Calculated properties

[PBE] chromium iron nickel arsenide (Cr6Fe8Ni8As7) in I-42m: net magnetic moment = 0.0 μB per atom
[LDA+SOC] rutile VO2, +3% shear strain between [001] and [100]: net magnetic moment = 0.3 μB per atom
[PBEsol] VMnCo4Ga2 intermetallic in R-3m, R-3m order with 50% unlike pairs: net magnetic moment = 0.7 μB per atom
[r²SCAN+D3(BJ)] SnTaVS6 in P-31m (remark: not the ground state): net magnetic moment = 0.1 μB per atom
[v2-sregTM] Mn2AlGa in P4/mmm: net magnetic moment = 0.9 μB per atom
[r²SCAN] HfCo2Sn intermetallic in P42/mmc (remark: doubtful): net magnetic moment = 0.5 μB per atom [observed: HfCo2Sn (Fm-3m): saturation moment per atom = 0.5025 μB (polycrystal, SQUID magnetometry)]
[PBEsol] Pt12CuNi2 intermetallic in I4/m: net magnetic moment = 0.1 μB per atom
[optB88-vdW] vanadium zirconium niobium oxide (VZr2NbO8) in Cmm2: net magnetic moment = 0.2 μB per atom
[vdW-DF] TiNb3Co8 in P3m1: net magnetic moment = 0.2 μB per atom
[HISS] Co5Ni3Cu2 intermetallic in Amm2: net magnetic moment = 1.2 μB per atom
[MS-B86bl] HgFeC4N4S4 in I-4: net magnetic moment = 0.3 μB per atom
[PBEsol] GdVO4 in I41/amd, -2.4% uniaxial strain along [001], other dimensions held: net magnetic moment = 1.2 μB per atom
[PBEsol+SOC] Co4AgRu5 in P4/mmm (remark: doubtful): net magnetic moment = 0.3 μB per atom
[LDA (VWN)] CrPt12Zn3 intermetallic in P4/mmm, -1.5% biaxial strain in the (001) plane, other dimensions held: net magnetic moment = 0.1 μB per atom
[vdW-DF-cx+U] AsNi2GaO6 in R3, on the lattice of SbNi2GaO6: net magnetic moment = 0.0 μB per atom
[BEEF-vdW] MoPt2Se4Te2 in Cm: net magnetic moment = 0.1 μB per atom